Calculated properties

When CrGaB2O6 (R-3, rhombohedral) is calculated with PBEsol+SOC, the maximum atom-resolved spin moment is 2.803 Bohr magnetons and the largest magnitude of the atomic orbital moment μL is 0.031 Bohr magnetons. When CoIrAg14 (Cmmm) is calculated with HSE12s, the electronic density of states near the Fermi level (within about 0.4 eV) is 0.271 states/eV per atom, the spin polarisation of the electronic states near the Fermi level is -0.35 % and the maximum atom-resolved spin moment is 2.049 Bohr magnetons. We ran mBJ on KAlSiO4 (I-4, tetragonal) ((001)-plane biaxial strain: -1.5%) and found that its calculated band gap Eg is 7.92 eV. When LaYSi2O7 (C2/m) (C2 order with 67% unlike pairs) is calculated with WC, the harmonic mean of the directional hole effective masses is 2.453 m_0. We ran PBEsol on RbBaTeF (P4/nmm, tetragonal) and found that its conduction-band effective mass is 0.59 m_0. We ran r²SCAN-L on Zn3Be2S4Se (I-4m2, tetragonal) (remark: doubtful: it includes the strain energy of another functional's geometry) and found that its formation energy from the elements is -0.96 eV/atom. We ran HSE06 on MgHg2Te3 (Cc) and found that its conduction-band effective mass is 0.08 m_0. When BaCo2Si (P6_3/mmc, hexagonal) ((0001) in-plane biaxial strain of -3.6%, no out-of-plane cell relaxation) is calculated with PET-OMat-S (machine-learned potential), the strain energy per atom is 36.84 meV/atom and the ⟨σ∥⟩ (tension positive) is -8.678 GPa. When Be8CoIrAl2 (P-4m2, tetragonal) (pressure: 6 GPa) is calculated with TASK, the conduction-band effective mass is 0.35 m_0. We ran r²SCAN on Ba3IrO6 (C2/m, monoclinic) ((010) in-plane biaxial strain of +2.4%, no out-of-plane cell relaxation) (remark: doubtful: two programs disagree under PBEsol) and found that its net magnetic moment μ is 0.30 μB per atom. When NaInS2 (I-42d, tetragonal) is calculated with PET-OMat-S (machine-learned potential), the elastic constant C44 is 17.01 GPa, the Poisson's ratio (Hill) is 0.356, the longitudinal sound velocity vl (polycrystalline) is 3.810 km s⁻¹, the S-wave velocity of the polycrystalline material is 1.801 km s⁻¹ and the θD^el is 199.7 K. We ran GFN1-xTB (tight binding) on RuO2 (P4_2/mnm, tetragonal) ((110)-plane biaxial strain: +0.5%) and found that its volume per atom is 10.6 Å³ per atom. When unstrained RuO2 (P42/mnm) is measured, the volume is 10.46 Å³/atom (diffraction). We ran PET-MAD-S 1.6 (machine-learned potential) on Hf2C (P-3m1, trigonal) and found that its volume per atom is 16.2 Å³ per atom. We ran PBEsol on CoFePdNi (P2/m, monoclinic) and found that its mean bond length between the Co site and its 12 nearest neighbours is 2.560 Å. We ran r²SCAN on W3CrO12 (Cm) (at 20 GPa) and found that its calculated band gap Eg is 1.32 eV. We ran PBEsol on Hf4FeCuP2 (Pm, monoclinic) (+3% uniaxial strain parallel to [001]) and found that its electronic density of states near the Fermi level (within about 0.2 eV) is 0.614 states/eV per atom, its strain energy per atom is 7.298 meV/atom and its stress along the uniaxial loading direction (positive for tension) is 5.249 GPa. We ran PBEsol on NiPd4In (Cmmm, orthorhombic) and found that its longitudinal sound velocity vl (polycrystalline) is 4.781 km s⁻¹, its S-wave velocity of the polycrystalline material is 2.251 km s⁻¹ and its θD^el is 308.6 K. We ran PBEsol on TaMo (Fd-3m, cubic) and found that its B0 is 244 GPa. When Co2AgNi5 (P2, monoclinic) ((001)-plane biaxial strain: +0.75%) is calculated with EAM (force field), the volume per atom is 12.0 Å³ per atom. We ran r²SCAN on hexagonal Pd2Ge (P-62m, hexagonal) and found that its B0 is 169 GPa. When BaMn4O7 (P63/m) is calculated with HSE06 (remark: not the ground state; doubtful: it includes the strain energy of another functional's geometry), the formation energy from the elements is -2.00 eV/atom. We ran r²SCAN on TiFe6Ge4Si2 (P6/mmm, hexagonal) (+1.5% uniaxial strain parallel to [1-100]) (remark: doubtful: this method may have relaxed the cell to another structure than the given one) and found that its strain energy per atom is 1.835 meV/atom and its stress along the uniaxial loading direction (positive for tension) is 2.921 GPa. We ran r²SCAN+D3(BJ) on monoclinic As2Te3 ((100)-plane biaxial strain: -2.4%) and found that its volume per atom is 28.1 Å³ per atom. When unstrained As2Te3 (C2/m) is measured, the volume is 28.45 Å³/atom (diffraction). We ran HSE06 on CsVBr6 (F-43m, cubic) and found that its photon energy at which the absorption coefficient reaches 10 μm⁻¹ is 1.912 eV, its index of refraction n for 193 nm light is 0.575 and its absorption index k at 193 nm is 0.797.